DFT results

Task: estimate the GGA-PBEsol result for orthorhombic ZrSnSi$_{2}$O$_{8}$ [No. 71].
Answer: atomic volume 10 Å³ per atom

Task: estimate the GGA-PBE result for a freestanding sheet of GaS (biaxial in-plane strain ε = +1.5%).
Answer: ionization energy 6.2 eV

Q: What does r²SCAN give for W3VS5Se3 [P3m1]?
A: The calculated VBM–CBM gap is 0.0 eV.

Task: estimate the optB88-vdW result for orthorhombic Mn$_{3}$O$_{4}$ [No. 43] (-2.4% uniaxial deformation along [001], cell otherwise fixed).
Answer: largest local magnetic moment (spin contribution) 4.123 μ_B
In experiments on Mn3O4 (I41/amd), the ordered moment is 4.2 μB (give or take 0.1, for Mn²⁺ on the tetrahedral site, the largest, at 10 K, by neutron diffraction, on a powder of the natural mineral).

Q: What does MACE-MPA-0+D3(BJ) (machine-learned potential) give for trigonal ordered GaTe$_{0.5}$Se$_{0.5}$ [No. 156]?
A: The atomic volume is 27 Å³ per atom.

Q: What does optB86b-vdW give for hexagonal Be [No. 194] (+1.6% (0001) biaxial strain)?
A: The atomic volume is 8 Å³ per atom.
Experimentally, unstrained Be (P63/mmc) has a volume of 8.11 Å³/atom (diffraction).

Q: What does PBE+D3(BJ) give for hexagonal GeSi$_{4}$C$_{7}$ [No. 174]?
A: The lowest ω$_{opt}$(Γ) (< 0 if imaginary) is -91.34 cm⁻¹.

Task: estimate the PBEsol+D3(BJ) result for monoclinic In$_{3}$Ga$_{2}$AlP$_{6}$ [No. 8] ([100] axis strained uniaxially by -1%).
Answer: calculated VBM–CBM gap 1.0 eV

Task: estimate the PW91 result for orthorhombic ordered Ga$_{0.75}$Al$_{0.25}$As [No. 42].
Answer: calculated VBM–CBM gap 0.9 eV
Experiment gives Ga0.75Al0.25As (alloy, F-43m) a band gap of 1.81 eV (film, 300 K, direct, reflectivity).

Q: What does PET-OMAD-S (machine-learned potential) give for hexagonal ordered Si$_{0.5}$Ge$_{0.5}$ [No. 194]?
A: The Hill-averaged shear modulus G$_{H}$ is 27.41 GPa, the modulus of elasticity (Hill average) is 73.94 GPa and the ΔE relative to R-3m is 259.3 meV per atom.

Task: estimate the GGA-PBEsol result for orthorhombic K$_{2}$BiNbO$_{6}$ [No. 25] (lattice fixed to that of K$_{2}$TaNbO$_{6}$).
Answer: density of electronic states g(E) within roughly 0.2 eV on either side of the Fermi level 0.126 states/eV per atom

Task: estimate the GGA-PBE result for triclinic CuIn$_{2}$Se$_{3}$Br [No. 1] (+2% uniaxial deformation along [100], cell otherwise fixed).
Answer: strain energy per atom 0.685 meV per atom and uniaxial stress (+ tensile, − compressive) 0.549 GPa

Q: What does MACE-MPA-0 (machine-learned potential) give for monoclinic Ag$_{2}$Cu$_{3}$PdSn$_{2}$ [No. 6]?
A: The formation enthalpy is -0.1 eV atom⁻¹.

Q: What does r²SCAN give for tetragonal LaYV$_{2}$O$_{6}$ [No. 123] (remark: not the ground state; doubtful)?
A: The atomic volume is 12 Å³ per atom.

Task: estimate the GFN1-xTB (tight binding) result for anatase TiO$_{2}$ (-3% (001) biaxial strain).
Answer: strain energy per atom 12.71 meV per atom and average in-plane normal stress (+ tensile, − compressive) -6.572 GPa

Q: What does GGA-PBE give for cubic PtAu$_{7}$ [No. 225]?
A: The density of electronic states g(E) within roughly 0.2 eV on either side of the Fermi level is 0.294 states/eV per atom.

Task: estimate the r²SCAN result for tetragonal TiNiAl$_{2}$ [No. 139] ([001] axis strained uniaxially by +1.5%) (remark: doubtful).
Answer: atomic volume 14 Å³ per atom

Task: estimate the PET-MAD-S 1.6 (machine-learned potential) result for orthorhombic ReMoO$_{6}$ [No. 65] (+0.75% (100) biaxial strain).
Answer: strain energy per atom 2.218 meV per atom and average in-plane normal stress (+ tensile, − compressive) 3.205 GPa

Q: What does GGA-PBEsol give for thortveitite-type Cd$_{2}$As$_{2}$O$_{7}$ [No. 12]?
A: The CBM effective mass is 0.27 m_0.

Task: estimate the r²SCAN result for tetragonal ordered Hf$_{0.75}$Zr$_{0.25}$O$_{2}$ [No. 115] (+2% (100) biaxial strain).
Answer: atomic volume 11 Å³ per atom

Q: What does GGA-PBEsol give for B2 VFe (lattice fixed to that of VRu) (remark: doubtful)?
A: The bulk modulus B is 93 GPa.
In experiments on unstrained VFe (Pm-3m), the bulk modulus is 176 GPa (ultrasonic pulse-echo).

Task: estimate the GGA-PBEsol result for tetragonal ordered Ag$_{3}$P$_{0.5}$As$_{0.5}$ [No. 123].
Answer: density of electronic states g(E) within roughly 0.2 eV on either side of the Fermi level 0.323 states/eV per atom

Task: estimate the GGA-PBEsol result for cubic Pd$_{4}$SnN$_{4}$ [No. 215].
Answer: atomic volume 14 Å³ per atom

Q: What does GW (G₀W₀@PBE) give for zinc blende InP (+0.5% (001) biaxial strain)?
A: The calculated direct band gap is 0.960 eV.
Measurements on unstrained InP (cubic (-43m), F-43m) find a band gap of 1.35 eV.